Y2ZrO5 (C2/c), N substituting for O (site 3 of 3), 1 in 20 | B1WC (remark: doubtful) | theoretical widest gap near the Fermi level: 2.566 eV
LiV3O8 (P21/m), neutral O vacancy (site 7 of 8), 48-atom cell | DFT-HSE06 (remark: doubtful) | theoretical widest gap near the Fermi level: 1.300 eV
AgZn₂AlS₄ (I-42m), aluminum-site mercury (HgAl), site fraction 1/4 | HISS | theoretical widest gap near the Fermi level: 2.540 eV | theoretical gap between filled and empty levels: 0.000 eV | largest spin moment on one atom: 0.157 μB
PdGeS₂Se (C2/m), sulfur-site phosphorus (PS) (2-fold site), site fraction 1/12 | r2SCAN+rVV10 | theoretical widest gap near the Fermi level: 0.675 eV | theoretical gap between filled and empty levels: 0.675 eV
CuTa2O6 (Imm2) | DFT-HSE06 | theoretical widest gap near the Fermi level: 3.151 eV | theoretical gap between filled and empty levels: 3.151 eV | largest spin moment on one atom: 0.754 μB; vs measured: CuTa2O6 (phase not stated): band gap 2.4 eV (approximate)
ordered In₀.₄Ga₀.₆As₀.₆Sb₀.₄ (I-4m2), neutral gallium vacancy defect (VGa) (next to 4 Sb), 30 atoms per supercell | DFT-HSE06 | theoretical widest gap near the Fermi level: 0.255 eV | theoretical gap between filled and empty levels: 0.000 eV
Cs2Se2O5 (P1), neutral O vacancy (site 4 of 5), 27-atom cell | HSEsol | theoretical widest gap near the Fermi level: 3.181 eV | theoretical gap between filled and empty levels: 3.181 eV
VMoNbS₆, neutral sulfur vacancy defect (Va_S) (next to 2 Mo and 1 V) in a sheet, 27 atoms per supercell | DFT-HSE06 | theoretical widest gap near the Fermi level: 0.477 eV | theoretical gap between filled and empty levels: 0.216 eV
ordered MoSSe₀.₅Te₀.₅ (P-6m2) | PBE0-1/3 | theoretical widest gap near the Fermi level: 1.685 eV | theoretical gap between filled and empty levels: 1.685 eV
distrontium stannate (P4₂/ncm), tin-site tungsten (WSn), site fraction 1/4 | DFT-PBEsol (remark: doubtful: the moment doesn't fit the electron count, so bands are partly filled on this k-mesh) | theoretical widest gap near the Fermi level: 2.864 eV | theoretical gap between filled and empty levels: 0.000 eV; vs measured: undoped Sr2SnO4 (Cmce): optical gap 4.6 eV (roughly, at an unstated temperature, by optical absorption)
elemental selenium (P3₁21), beryllium at a substitutional site (BeSe), Be doping level: 5.56% | HSE06+D3(BJ) | theoretical widest gap near the Fermi level: 0.949 eV | theoretical gap between filled and empty levels: 0.949 eV; vs measured: undoped Se (P3121): band gap 1.8 eV (0 K)
Sn4Ge2S3Te3 (Pm) | DFT-HSE06 | theoretical widest gap near the Fermi level: 0.361 eV | theoretical gap between filled and empty levels: 0.361 eV